First-principles data

Crystal; Space group; System; Theory; Remark; Result; experimental value
AlInCdO4; R3m; uniaxial strain ∥ [0001]: -1%; PBE+D3; doubtful: the differences between the cells may be largely numerical noise or rounding; electron effective mass 0.21 m_e; -
Hf2Se3Te; P3m1; -; r²SCAN+D3(BJ); doubtful: the gap is so narrow that the bands may be crossed or inverted; theoretical smallest direct gap 0.646 eV; -
hexagonal WC; P-6m2; -3% biaxial strain in the (0001) plane; DFT (LDA); -; lowest optical phonon at the zone centre (negative if imaginary) 629.6 cm⁻¹; -
AlAgSeTe; Cc; -1.2% (001) biaxial strain; DFT (PBE); -; "longest distance from Ag to its first shell of neighbours 2.790 Å; strain normal to the (001) plane 1.617 %"; -
V2Ta2BaO11; R-3m; -; PBE+U; -; theoretical gap between filled and empty bands at the mesh's k-points, which can be wider than the band gap (0 if under 0.1 eV) 2.64 eV; -
beta-BiI; -; -; DFT (PBE); -; theoretical band gap 0.71 eV; band gap = 0.14 eV (ARPES on cleaved)
InAlScYN4; Cm; -; DFT (PBE); -; theoretical smallest direct gap 1.621 eV; -
ordered MgSe0.4Te0.6; I-4m2; -; DFT (PBEsol); -; volume 30.3 Å³/atom; -
ScPt2In3; R3m; -; DFT (PBE); -; density of states within about 0.2 eV of the Fermi level 0.531 states/eV per atom; -
CoFe3B4; Pm; -3.6% [010] uniaxial strain, lateral dimensions fixed; SevenNet-l3i5 (machine-learned potential); -; "energy relative to the unstrained cell 12.33 meV/atom; uniaxial stress, positive in tension -13.98 GPa"; -
SnAl2BaO6; P4/mmm; P = 1.5 GPa; LAK; doubtful; density of states within about 0.2 eV of the Fermi level 0.046 states/eV per atom; -
MoZrN2; P-3m1; +1.5% (11-20) biaxial strain; r²SCAN+D3(BJ); -; "density of states within about 0.2 eV of the Fermi level 0.294 states/eV per atom; energy relative to the unstrained cell 9.323 meV/atom; mean in-plane stress, positive in tension 8.966 GPa"; -
Ni; Fm-3m; spins ferromagnetic; DFT (LDA); -; "density of states within about 0.4 eV of the Fermi level 1.571 states/eV per atom; spin polarisation near the Fermi level -70.20 %; largest spin moment on one atom 0.635 μB"; Ni (Fm-3m): ordered moment = 0.6 μB (for Ni, reduced to saturation at 0 K)
ε-InSe; P-6m2; -; PBE+D3(BJ); -; lowest optical phonon at the zone centre (negative if imaginary) 20.05 cm⁻¹; -
Co2RuSi6; P-3m1; biaxially strained by +2% in the (11-20) plane, cell otherwise fixed; DFT (PBEsol); -; "density of states within about 0.2 eV of the Fermi level 0.385 states/eV per atom; mean in-plane stress, positive in tension 7.662 GPa"; -
ordered Ge0.25Si0.75O2; Pmmm; -; vdW-DF-cx; -; theoretical band gap 3.40 eV; -
ScAs; P63/mmc; wurtzite starting geometry; DFT (PBEsol); -; volume 24.4 Å³/atom; ScAs (Fm-3m): volume = 20.39 Å³/atom (diffraction)
Ti2PbBaO6; P4/mmm; -; DFT (r2SCAN); doubtful; electron effective mass 0.69 m_e; -
ordered In0.25Ga0.5Sc0.25N; P-42m; -; DFT (LDA); -; theoretical band gap 1.90 eV; -
MoAsBr; P-6m2; -; rev-vdW-DF2; -; formation energy -0.07 eV/atom; -
Co2HfSi2; I4/mmm; -; DFT (PBE); -; "density of states within about 0.2 eV of the Fermi level 0.529 states/eV per atom; Drude plasma energy (mean over directions) 4.378 eV; Drude plasma energy (in the basal plane) 3.643 eV; Drude plasma energy (along c) 5.564 eV; resistivity times mean free path, ρλ (mean over directions) 12.41 10⁻¹⁶ Ω m²; resistivity times mean free path, ρλ (in the basal plane) 16.54 10⁻¹⁶ Ω m²"; -
FeSi-type RuSi; P213; -; PBEsol0; -; theoretical band gap 1.37 eV; band gap = 0.26 eV (electrical transport)
GaAl2PAs2; P3m1; -; DFT (PBEsol); without LO-TO splitting; highest zone-center phonon 410 cm-1; -
Ge2SiC; P3m1; +3% (0001) biaxial strain; DFT (PBE); -; strain normal to the (0001) plane -0.869 %; -